According to GGA-PBEsol, rhombohedral ReCsF6 (R-3m) has a net magnetic moment μ of 0.25 Bohr magnetons per atom.
According to r²SCAN, HgGa4P4Te (R3m) has a density ρ of 5.367 g/cc, an average nearest-neighbour interatomic distance of 2.406 Å, an a-axis lattice constant of 3.944 Å, a lattice parameter c of 50.36 Å and a mean bond length between the Ga site and its 4 nearest neighbours of 2.405 Å.
According to HSE06, HfMoZr4N6 (Pm) (+1.2% uniaxial strain along [001]) has a volume of 11.6 Å³ per atom.
Experiment gives unstrained Sb2SeTe2 (R-3m) a band gap of 0.34 eV (296 K, optical transmission). At the HSE06+D3 level, tetradymite-type Sb2SeTe2 (+1.8% shear strain between [1-100] and [0001]) shows a computed min. direct gap of 0.268 eV, a strain energy Es of 0.481 meV per atom and a shearing stress (τ) of 0.273 GPa.
At the r²SCAN level, tetragonal FeMoV6 (P4/mmm) (+2.4% biaxial strain in the (001) plane, other dimensions held) shows a mean density of states in a window of roughly ±0.2 eV centred on EF of 1.076 states/eV per atom and a mean in-plane stress (negative in compression) of 10.75 GPa.
According to r²SCAN, monoclinic NbTaY2O8 (P2) has a density ρ of 6.542 g/cc, an average nearest-neighbour interatomic distance of 1.974 Å, an a-axis lattice constant of 5.115 Å, a b-axis length of 5.447 Å, a lattice parameter c of 5.311 Å and an interaxial angle β in the conventional cell of 96.14 °.
According to MACE-MPA-0 (machine-learned potential), rhombohedral InSc2P (R-3m) has a frequency of the lowest Γ-point optical mode (negative values denote imaginary frequencies) of 92.82 cm^-1.
According to PET-OMAD-S (machine-learned potential), tetragonal Zn2ZrSb (I-4m2) has a c44 of 65.15 GPa, a ν (Hill average) of 0.252, a longitudinal sound velocity vl (polycrystalline) of 4.732 km s⁻¹, a polycrystalline shear wave velocity of 2.723 km s⁻¹ and a θD from elastic constants of 342.4 K.
According to r2SCAN+rVV10, 4H-SnS2 has a volume of 23.1 Å³ per atom.
At the LDA level, hexagonal GaNiMn (P6_3/mmc) shows a mean density of states in a window of roughly ±0.2 eV centred on EF of 0.649 states/eV per atom, a spin polarisation in the vicinity of the Fermi level of -17.85 %, a largest atomic spin magnetic moment of 2.544 μB, a magnetocrystalline anisotropy per atom (positive favours an easy axis over an easy plane) of -0.024 meV per atom, a magnetocrystalline anisotropy energy per unit volume (positive values favor an easy axis) of -0.328 MJ/m³ and an orbital part of the moment on the most strongly magnetic element of 0.004 μB.
At the sX-LDA level, rhombohedral TaCr3Ag2S8 (R-3m) (spins 120° order) shows a largest atomic spin magnetic moment of 3.372 μB.
Experimentally, unstrained La2Si2O7 (phase not stated) has a refractive index of 1.762 (at 589 nm, greatest principal value). According to GGA-PBEsol, H-type La2Si2O7 (P-1) (+1.5% uniaxial strain along [010]) has a frequency of the lowest Γ-point optical mode (negative values denote imaginary frequencies) of 45.02 cm^-1, an average ε∞ of 3.738 and a mean long-wavelength refractive index of 1.933.